First-principles data

Al2AsBi (P-4m2, tetragonal) | SevenNet-l3i5 (machine-learned potential) | lowest ω_opt(Γ) (< 0 if imaginary) 57.64 cm-1
S2Ti (P-3m1, trigonal), -1.2% uniaxial strain along [1-100] | PBE+D3(BJ) | N(E) within ~0.2 eV of EF 0.185 states/eV per atom | mean Fermi velocity ⟨vF⟩ 3.464 10⁵ m/s | strain energy per atom 1.129 meV/atom | σ_uniaxial (tensile > 0) -1.682 GPa
tetragonal SrC2 (I4/mmm) | DFT-PBEsol | theoretical Eg (direct) 2.219 eV
CuCo2O4 (Fd-3m), +0.8% biaxial strain in the (001) plane | DFT-PBE | volume per atom 9.6 Å3/atom
BaHfZn2 (P4/mmm), +2% uniaxial strain along [110] | DFT-PBE | volume per atom 24.8 Å3/atom
B1 CdS | DFT-PBEsol | lattice parameter a 5.391 Å | ρ 6.125 g/cm^3 | ⟨dNN⟩ 2.695 Å [measured: a = 5.464 Å (powder); CdS (phase not stated): density 4.82 g/cm³ (single crystal, hexagonal, class 6mm)]
InN2Sc (P4/mmm, tetragonal), -1% uniaxial strain along [110] | DFT-PBEsol | hole effective mass (harmonic mean over directions) 0.508 m0 | strain energy per atom 1.085 meV/atom | σ_uniaxial (tensile > 0) -2.855 GPa
IrNi3Si8 (P4/mmm, tetragonal) | GFN1-xTB (tight binding) | volume per atom 15.3 Å3/atom
antiperovskite OSnSr3 (Pm-3m, cubic) | DFT-PBEsol | longitudinal wave speed cL in a polycrystal 4.493 km s⁻¹ | vt (polycrystal) 2.792 km s⁻¹ | ΘD (elastic) 307.1 K
As6Ga2In5Sb (R3m, rhombohedral) | DFT-PBEsol | ρ 5.537 g/cm^3 | ⟨dNN⟩ 2.579 Å | lattice parameter a 4.264 Å | lattice parameter c 73.43 Å | average nearest-neighbor distance at the 4-coordinate Sb site 2.757 Å
HfMoO5 (Amm2, orthorhombic) | DFT-PBEsol (remark: doubtful) | N(E) within ~0.2 eV of EF 0.170 states/eV per atom
O8Ti3W (P2/m, monoclinic), +2.25% shear strain between [010] and [001] | PET-OMat-S (machine-learned potential) | strain energy per atom 0.227 meV/atom | τ_shear 1.444 GPa